We ran DFT-r2SCAN on N6Ta3Y (P21/m, monoclinic) and found that its calculated VBM–CBM gap is 0.84 eV.
When Hf3O12Pb4Ti (Pm, monoclinic) is calculated with r²SCANh, the calculated VBM–CBM gap is 3.97 eV.
When MgO4Zn3 (alloy, P63mc) is measured, the band gap is 3.83 eV (film, optical absorption). We ran DFT-r2SCAN on MgO4Zn3 (P-43m, cubic) and found that its calculated VBM–CBM gap is 1.83 eV.
We ran DFT-HSE06 on Al2O5V (Cmcm, orthorhombic) and found that its calculated VBM–CBM gap is 2.25 eV.